{"formula": "FrCs4HBr4", "sg": "I4/m", "case": "+3% uniaxial strain along [100], other dimensions held", "xc": "mTASK", "theoretical band gap [eV]": 6.55}
{"formula": "ZrSnS3Se", "sg": "P3m1", "xc": "r²SCAN+rVV10", "theoretical band gap [eV]": 1.00}
{"formula": "BeMg4S4Te", "sg": "R3m", "xc": "HSEsol", "theoretical band gap [eV]": 1.84}
{"formula": "orthorhombic SiS2", "sg": "Ibam", "case": "-1.5% uniaxial strain along [010]", "xc": "HSE06+D3(BJ)", "theoretical band gap [eV]": 3.88}
{"formula": "InN", "sg": "F-43m", "xc": "r²SCANh", "theoretical band gap [eV]": 0.48, "expt.": "band gap = 0.61 eV (zincblende, direct)"}
{"formula": "RbSnH", "sg": "P21/m", "case": "on the lattice of KSnH", "xc": "r²SCAN", "theoretical band gap [eV]": 0.80}
{"formula": "GaAl2B2N5", "sg": "R3m", "case": "-1.5% biaxial strain in the (0001) plane", "xc": "HSE06", "theoretical band gap [eV]": 3.58}
{"formula": "HfSnS2Te2", "sg": "P-3m1", "xc": "HSE06", "theoretical band gap [eV]": 0.00}
{"formula": "MoPAs", "sg": "Cmc21", "case": "-1.5% biaxial strain in the (001) plane", "xc": "HSE06", "theoretical band gap [eV]": 0.00}
{"formula": "VPd2Ni", "sg": "P4/mmm", "xc": "HSE06", "theoretical band gap [eV]": 0.00}
{"formula": "ZnSbAs2", "sg": "Cm", "xc": "PBEsol", "theoretical band gap [eV]": 0.00}
{"formula": "In6N5As", "sg": "P31m", "xc": "LDA", "theoretical band gap [eV]": 0.00}
{"formula": "3R-WS2", "sg": "R3m", "case": "-2.4% biaxial strain in the (0001) plane", "xc": "HSE06+D3(BJ)", "theoretical band gap [eV]": 1.67, "expt.": "unstrained WS2 (3R, R3m): optical gap = 2.07 eV"}
{"formula": "YGaF6", "sg": "Fm-3m", "xc": "HSE06", "theoretical band gap [eV]": 9.02}
{"formula": "InGa2AlP4", "sg": "P-4m2", "case": "-0.5% biaxial strain in the (001) plane", "xc": "TM", "theoretical band gap [eV]": 1.44}
{"formula": "Rb5AgSOTe", "sg": "P4mm", "xc": "GW (G0W0@HSE06)", "theoretical band gap [eV]": 3.33}
{"formula": "PdPtSb", "sg": "F-43m", "xc": "HSE06", "theoretical band gap [eV]": 0.00}
{"formula": "zinc-blende HgTe", "case": "at 6 GPa", "xc": "HISS", "theoretical band gap [eV]": 0.58, "expt.": "HgTe (zincblende, F-43m) at ambient pressure: band gap = 0.0 eV (298 K, zero-gap, direct)"}
{"formula": "NbCo2Zn", "sg": "Fm-3m", "case": "+1.2% biaxial strain in the (001) plane", "xc": "HSE06", "theoretical band gap [eV]": 0.00}
{"formula": "TiNbZn2", "sg": "P4/mmm", "xc": "HSE06", "theoretical band gap [eV]": 0.00}
{"formula": "LaSc3S4", "sg": "Pm-3m", "case": "+1.5% biaxial strain in the (001) plane, other dimensions held", "xc": "HSE12", "theoretical band gap [eV]": 0.00}
{"formula": "MoPd4", "sg": "I4/m", "case": "+2% biaxial strain in the (001) plane", "xc": "PBEsol", "theoretical band gap [eV]": 0.00}
{"formula": "antiperovskite Ba3SnO", "xc": "r²SCAN", "theoretical band gap [eV]": 0.00}
{"formula": "CuAgIn2Se4", "sg": "I-4", "xc": "HSE06", "theoretical band gap [eV]": 0.85, "expt.": "CuAgIn2Se4 (alloy, I-42d): band gap = 1.09 eV (film, 300 K, optical transmission)"}